Computed values

Formula & Symmetry & Case & Method & Remark & Result & expt. \\
\hline
cubic HgTe & No. 216 & - & PBE0 & - & stiffness matrix element C33 53.6 GPa; stiffness matrix element C44 22.5 GPa; stiffness matrix element C66 22.5 GPa & C44 21.1 GPa (zinc blende, 300 K) \\
β-FeSO₄ & - & - & rev-vdW-DF2 & in its own antiferromagnetic order & total magnetic moment per atom 0.00 μ_B/atom & - \\
fergusonite LaNbO₄ & No. 15 & - & HSE06+D3 & - & ΔE_f -3.28 eV/atom & - \\
CdI2-type NiTe₂ & - & - & B3LYP & - & length of lattice vector a 3.908 Å; length of lattice vector c 5.932 Å & a = 3.861, c = 5.297 Å (CdI2 type) \\
anosovite-type Ta₃N₅ & - & - & vdW-DF3-opt2 & - & calculated smallest direct band-gap energy E_g,dir 1.45 eV & - \\
orthorhombic HgCl₂ & No. 62 & - & HSE06 & - & calculated smallest direct band-gap energy E_g,dir 4.46 eV & band gap 4.4 eV \\
Ga4SnSe7 & Pc & - & rev-vdW-DF2 & - & ΔE_f -0.55 eV/atom & - \\
Gd(NO3)(OH)2 & P21 & - & rVV10 & - & total magnetic moment per atom 0.78 μ_B/atom & - \\
ZnAl₂O₄ spinel & - & - & r2SCAN+D4 & - & static dielectric constant κ 8.5 & static permittivity 8.5 (ceramic, at 12.3 GHz) \\
chalcopyrite CuGaTe₂ & - & on the r2SCAN+rVV10 structure & r2SCAN0 & - & calculated E_g 2.24 eV & band gap 1.23 eV (chalcopyrite) \\
Co3Sn2S2 & R-3m & - & PBE+U & - & speed of sound for longitudinal waves 4.02 km/s; speed of sound (shear) 2.15 km/s; Debye temperature θ_D 272 K & - \\
V₂AlC MAX phase & - & - & optB88-vdW & the same as without the splitting, since it is a metal in optB88-vdW & top Γ-point phonon frequency ν_max with the long-range dipole-dipole (LO-TO) correction 689 cm^-1 & - \\
BiSbTeSe2 & R3m & - & PBE+D3 & - & calculated E_g 0.34 eV & BiSbTeSe2 (phase not stated): band gap 0.3 eV (single crystal, approximate, bulk gap of topological insulator) \\
tetragonal TlInTe₂ & No. 140 & - & HSEsol & - & length of lattice vector a 8.442 Å; length of lattice vector c 7.163 Å & a = 8.478, c = 7.186 Å (diffraction) \\
LiCaAlF₆ (LiCAF) & - & - & r2SCAN & - & ΔE_f -3.88 eV/atom & - \\
orthorhombic NiNb₂O₆ & No. 60 & - & revPBE+D3 & D3 may have made this false & length of lattice vector a 14.010 Å; b lattice parameter 5.705 Å; length of lattice vector c 5.024 Å & a = 14.022, b = 5.675, c = 5.015 Å (diffraction, on the paper's own axes) \\
β-GaS & No. 194 & - & vdW-DF-cx & - & ΔE_f -0.67 eV/atom & formation enthalpy -209.3 kJ/mol (298 K) \\
ZnB12O14(OH)10 & P21/c & on the r2SCAN+rVV10 structure & LC-ωPBE & - & calculated E_g 13.53 eV & - \\
B1 MgS & - & - & B3LYP & - & static dielectric constant κ 18.4 & static permittivity 11 (rock salt) \\
triclinic FeGe(OH)₆ & No. 1 & - & r2SCAN+D4 & - & compression modulus 88 GPa & FeGe(OH)6 (tetragonal stottite, P42/n): bulk modulus 78.4 GPa (single crystal, 300 K, high-pressure single-crystal X-ray diffraction) \\
hexagonal Cs₂W₃O₉(TeO₃) & No. 173 & - & HSEsol & - & ΔE_f -2.06 eV/atom & - \\
LiYF4 & I41/a & on the r2SCAN structure & an optimally tuned hybrid with spin-orbit coupling & - & calculated smallest direct band-gap energy E_g,dir 13.44 eV & band gap 10.0 eV (scheelite) \\
rock-salt YS & - & - & HSE06 & - & Debye temperature θ_D 379 K & Debye temperature 358 K (single crystal, calorimetric, low-temperature specific heat) \\
grossular (Ca₃Al₂Si₃O₁₂) & - & - & LDA & - & length of lattice vector a 11.713 Å & a = 11.851 Å (grossular, synthetic) \\